Calculated properties

Cu4Ga3FeS8 (space group C2, monoclinic) | r2SCAN | volume 18.5 Å³/atom
NiZn5 (space group Amm2) | PBEsol | volume 12.9 Å³/atom
ZnCdHg4S2Se4 (space group Cm, monoclinic) | Stillinger-Weber (force field) | volume 26.1 Å³/atom
Cd3ZnTe4 (space group Cm) | LDA | volume 31.9 Å³/atom
Ga8P4AsNSb2 (space group Cm, monoclinic) | PBEsol | volume 21.0 Å³/atom
MnFe2Pt (space group I4/mmm, tetragonal) | MACE-MPA-0 (machine-learned potential) (remark: not the ground state; doubtful: it relaxed to a cell whose proportions differ from the given one's by over 8%) | volume 13.0 Å³/atom
Ag4Zn2Ga5 (space group C2/m, monoclinic) | r2SCAN | volume 16.7 Å³/atom
Mo2Se3Te (space group Pm, monoclinic) | r2SCAN+D3(BJ) | volume 22.3 Å³/atom
Hf6AuAs2 (space group P-62m) | r2SCAN | volume 19.7 Å³/atom
MoW2FeS4 (space group P-1) | PBEsol | volume 16.0 Å³/atom
GdSbO4 (space group P2/c, monoclinic) | HISS | volume 12.8 Å³/atom
Rh3Al (space group Pmmn, orthorhombic) | PBEsol | volume 13.7 Å³/atom
HfTiGe (space group I4/mmm, tetragonal) | r2SCAN | volume 17.6 Å³/atom
TaAu2 (space group Cmmm, orthorhombic) | BEEF-vdW | volume 17.8 Å³/atom
MgZnSe2 (space group Pm, monoclinic) | PET-OMat-S+D3(BJ) (machine-learned potential) | volume 24.3 Å³/atom
GaS (space group Cm, monoclinic) | PET-MAD-S 1.6+D3(BJ) (machine-learned potential) | volume 21.3 Å³/atom; vs measured: GaS (P63/mmc): volume 21.57 Å³/atom (diffraction)